First-principles data

Formula & Space group & System & Method & Result & measured \\
\hline
matlockite-type PbBrF & - & - & r2SCAN & calculated density 7.52 g/cm^3; decomposition energy ΔE$_{d}$ (compound minus competing phases) -34 meV per atom; cohesion energy 3.54 eV atom⁻¹ & - \\
monoclinic LaY$_{3}$Se$_{6}$ (lanthanum yttrium selenide) & P2$_{1}$/m, No. 11 & - & HSE06 & theoretical direct band gap 1.42 eV & - \\
rhombohedral intermetallic Ni$_{3}$PtGa$_{4}$ & R3, No. 146 & - & r2SCAN & K$_{0}$ 169 GPa & - \\
tetragonal CaCu$_{4}$P$_{2}$ (calcium copper phosphide) & P4$_{2}$/mnm, No. 136 & (211) slab & r2SCAN & specific surface energy 1.00 J m⁻² & - \\
orthorhombic H1 In1 O2 & Pmn2$_{1}$, No. 31 & - & HSE06+D3 & theoretical direct band gap 3.71 eV; theoretical electronic band gap E$_{g}$ with SOC included 3.71 eV; calculated density 6.26 g/cm^3; decomposition energy ΔE$_{d}$ (compound minus competing phases) -4 meV per atom & optical gap = 3.7 eV (at an unstated temperature, by diffuse reflectance, on a powder), density = 6.25 g/cm³ (X-ray density) \\
tetragonal BaNd$_{2}$ZnS$_{5}$ (barium neodymium zinc sulfide) & I4/mcm, No. 140 & - & r2SCAN & calculated density 5.10 g/cm^3; decomposition energy ΔE$_{d}$ (compound minus competing phases) 14 meV per atom & - \\
double perovskite Sr$_{2}$NiWO$_{6}$ & I4/m, No. 87 & - & r2SCAN & site magnetic moment (max.) 1.66 μ_B; μ_0M_s 0.00 T; E(lowest non-FM order) − E(FM) -24 meV per magnetic atom & ordered moment = 1.9 μB (tetragonal B-site ordered double perovskite, for Ni, 1.5 K, neutron powder diffraction) \\
tetragonal Ga$_{2}$BiP (gallium bismuth phosphide) & I$\bar{4}$2d, No. 122 & (001) slab & r²SCAN+rVV10 & specific surface energy 0.86 J m⁻² & - \\
cubic intermetallic Ti$_{6}$IrAu & Pm$\bar{3}$, No. 200 & (110) slab & r2SCAN & E$_{vac}$ − E$_{F}$ 3.25 eV & - \\
tetragonal zircon BiVO$_{4}$ & I4$_{1}$/amd, No. 141 & - & HSE06 & highest zone-centre vibrational wavenumber from HSE06, excluding the LO shift 904 cm⁻¹; IR intensity of the strongest mode (HSE06) 3822 km/mol per formula unit; total IR intensity per unit volume (HSE06) 101.48 km/mol per Å³; fraction of the total IR intensity in the strongest line (HSE06) 44 %; wavenumber of the most intense infrared band calculated with HSE06 751 cm⁻¹ & highest zone-centre phonon = 858 cm⁻¹ (Raman) \\
MnCo2Al4 & R-3m & (01-12) surface & r2SCAN & specific surface energy 2.03 J m⁻² & - \\
monoclinic intermetallic Ca$_{3}$CdSn$_{3}$ & C2/m, No. 12 & - & Meep, on r²SCAN & contrast of the reticle's dense line/space pattern 92.8 %; best focus (BF) difference between two pitches on the photomask 14.3 nm & - \\
Cu2In2SeS3 & C2 & - & r2SCAN & LTC in the direction of easiest heat flow at 300 K from the phonon Boltzmann equation at the r2SCAN level 7.52 W/m-K & - \\
ZrCoH3 & Cmcm & wavelength: 633, thickness: 10 & r2SCAN & b* component in CIE L*a*b* color space 2; CIELAB chroma 2; solar absorptance of a flat surface 54 %; visible light transmittance of a film 10 nm thick 25 % & - \\
tetragonal BaSrTi$_{2}$O$_{6}$ (barium strontium titanium oxide) & P4mm, No. 99 & - & r²SCANh & formation enthalpy -3.45 eV atom⁻¹ & - \\
rhombohedral intermetallic Ba$_{2}$PtCu & R3m, No. 160 & - & the Boltzmann equation for a metal (on r²SCAN's electron-phonon coupling, with PBEsol's spin-orbit correction) & electronic mean free path ℓ at T = 300 K from r²SCAN, with any spin–orbit coupling correction included 6.3 nm; phonon-limited electrical resistivity at 300 K 36.28 micro-ohm cm; r2SCAN resistivity of a square wire of width 8 nm at 300 K, including any spin-orbit correction 51.5 micro-ohm cm; τ$_{Drude}$ (300 K, r2SCAN, SOC-corrected where applicable) 13.4 fs; resistivity along the most resistive direction divided by that along the least resistive (r²SCAN, any spin-orbit correction included) 1.12; phonon-limited resistivity at 300 K along the most conductive direction (r2SCAN, with any spin-orbit correction) 35.00 micro-ohm cm & - \\
CaSn2O3 & Pnma & - & r2SCAN & elastic shear modulus 16 GPa; Young's modulus 40 GPa & - \\
MnTiO$_{3}$-II & - & - & r²SCAN+U & calculated density 4.65 g/cm^3; decomposition energy ΔE$_{d}$ (compound minus competing phases) 37 meV per atom & density = 4.68 g/cm³ (LiNbO3 structure (MnTiO3-II)) \\
orthorhombic Ba$_{2}$HgS$_{3}$ (barium mercury sulfide) & Pnma, No. 62 & - & HSE06 & theoretical E$_{gap}$ 2.37 eV & - \\
Cu3 S3 Tm1 & R$\bar{3}$ & - & HSE06 & calculated density 6.19 g/cm^3; decomposition energy ΔE$_{d}$ (compound minus competing phases) -9 meV per atom & Cu3 S3 Tm1 (trigonal, P-3): density = 6.34 g/cm³ (direct density measurement) \\
tetragonal Ba2 F2 Te1 & I4/mmm, No. 139 & - & BSE on r²SCAN & fluorine K-edge XANES linear dichroic signal 0.91 Mb; BSE depth of the lowest-energy F K-edge XAS peak below the CBM 0.4 eV & - \\
orthorhombic In8 O14 Si1 & Pmc2$_{1}$, No. 26 & - & an independent-particle absorption spectrum (r²SCAN, shifted to HSE06's gap) & theoretical optical absorption edge minus bandgap 0.23 eV; birefringence at a wavelength of 589 nm 0.003; real part of the complex refractive index at 589 nm 1.95 & - \\
ErFe6Ge6 & P6/mmm & (10-11) surface & r2SCAN & E$_{vac}$ − E$_{F}$ 4.60 eV & - \\
triclinic Ge1 O3 Sr1 & P$\bar{1}$, No. 2 & - & r2SCAN & atomic volume 15.2 A^3/atom & Ge1 O3 Sr1 (C2/c): volume = 15.91 Å³/atom (293 K, diffraction) \\